DFT results

Calculations on trigonal Sr₂TeI₂ (space group P3̄m1, no. 164) with vdW-DF2 yield a computed E_g^dir of 3.081 eV.

Calculations on rhombohedral Mg₃Al₂Se₆ (space group R3, no. 146) with BLYP yield a heat of formation of -1.3 eV per atom.

Calculations on HP-Bi2O3 (space group P31c) (+1.6% biaxial strain in the (0001) plane, other dimensions held) with r2SCAN0+SOC yield a computed E_g of 3.7 eV. Experimentally, unstrained Bi2O3 (tetragonal) has a band gap of 2.78 eV.

Calculations on tetragonal CsNa₂SbO₄ (space group I4̄2m, no. 121) with LDA yield a V/N of 17 Å³ per atom.

With OFR2, we obtain for cubic ZrAuAl (space group F4̄3m, no. 216) a computed E_g^dir of 0.638 eV.

Calculations on rhombohedral CaAgIn₂ (space group R3m, no. 160) with optB88-vdW yield a heat of formation of -0.3 eV per atom.

Calculations on rhombohedral ordered Sn₀.₃Ge₀.₃Si₀.₄ (space group R3m, no. 160) with r²SCAN yield a mean density of states in a window of roughly ±0.2 eV centred on E_F of 0.030 states/eV per atom.

With GW (G₀W₀@r2SCAN), we obtain for rhombohedral LaScIn₂O₆ (space group R3̄, no. 148) (lattice fixed to that of LaAlIn₂O₆) a computed E_g^dir of 4.921 eV.

Calculations on rhombohedral ScBS₃ (space group R3̄c, no. 167) with B3LYP yield a computed E_g of 2.7 eV.

With PBEsol, we obtain for tetragonal Ti₃Fe₂Zn (space group P4/mmm, no. 123) a mean density of states in a window of roughly ±0.2 eV centred on E_F of 0.505 states/eV per atom, a Hill shear modulus of 77.89 GPa, a Hill-averaged Young's modulus of 203.3 GPa, an elastic modulus C11 of 315.9 GPa, an elastic modulus C12 of 98.40 GPa and an elastic modulus C13 of 128.2 GPa.

Calculations on Al2Ga2NAs3 (space group Pmm2) with optB88-vdW yield a heat of formation of -0.5 eV per atom.

Calculations on orthorhombic ordered Ta₁.₅Nb₀.₅Au₃ (space group Amm2, no. 38) with r²SCAN yield a D_calc of 17.35 g cm⁻³, an average nearest-neighbour interatomic distance of 2.870 Å, an a-axis lattice constant of 4.110 Å, a lattice parameter b of 4.112 Å, a unit-cell edge length c of 20.58 Å and a mean Nb–neighbor distance (12 nearest neighbors) of 2.897 Å.

With optPBE-vdW, we obtain for CaAl2C2 (space group P-3m1) an electron band mass of 0.40 m_e.

Calculations on K2AgPO4 (space group I-42m) with PBEsol yield a heat of formation of -1.8 eV per atom.

Calculations on triclinic ZnTiO₃ (space group P1̄, no. 2) (ε_biax = +2% in the (001) plane) with HSEsol yield a computed E_g^dir of 4.934 eV. As measured, unstrained ZnTiO3 (R-3) has a band gap of 3.1 eV.

With HSE12+SOC, we obtain for A15 Nb₃Rh (ε_biax = +1.5% in the (001) plane) a V/N of 17 Å³ per atom. As measured, unstrained Nb3Rh (Pm-3n) has a volume of 16.73 Å³/atom (diffraction).

Calculations on trigonal Te₄As₃PI₄ (space group P3m1, no. 156) (ε = +2.4% along [11̄00], all other strain components zero) with r2SCAN+D3(BJ) yield an average nearest-neighbour interatomic distance of 2.806 Å, a minimum first-shell coordination distance d_min of P of 2.640 Å and a longest P–neighbour distance in the first coordination sphere of 2.657 Å.

With r²SCAN, we obtain for tetragonal Li₂CdSiSe₄ (space group I4̄2m, no. 121) a D_calc of 4.088 g cm⁻³, an average nearest-neighbour interatomic distance of 2.392 Å, an a-axis lattice constant of 5.752 Å, a unit-cell edge length c of 11.55 Å and a mean Li-site bond distance (CN = 4) of 2.522 Å.

Calculations on orthorhombic Pt₄AgTiCu₄ (space group Pmmm, no. 47) (ε_biax = -4.5% in the (100) plane) with optB88-vdW yield a V/N of 14 Å³ per atom.

With PBEsol, we obtain for orthorhombic Nb₅Ni (space group Cmmm, no. 65) (at a pressure of 15 GPa) a min. optical phonon freq. at Γ (imag. as negative) of 120.2 cm-1.

With EAM (force field), we obtain for orthorhombic TaNi₅ (space group Cmmm, no. 65) (ε_biax = -2.25% in the (001) plane) (remark: without LO-TO splitting) a highest optical phonon frequency at Γ of 307 cm-1.

With HSE06, we obtain for Ti4BN3 (space group Pm-3m) (remark: doubtful: it includes the strain energy of another functional's geometry) a heat of formation of -1.6 eV per atom.

With PBEsol, we obtain for cubic CaAg₂La (space group Fm3̄m, no. 225) a mean density of states in a window of roughly ±0.2 eV centred on E_F of 0.776 states/eV per atom, a ⟨v_F⟩ of 4.150 10⁵ m/s, an intraband plasma frequency ω_p (isotropic average) of 4.331 eV and a product of resistivity and electron mean free path, averaged over directions of 13.11 10⁻¹⁶ Ω m².

With PBEsol, we obtain for cubic La₃Cd (space group Pm3̄m, no. 221) a V/N of 31 Å³ per atom.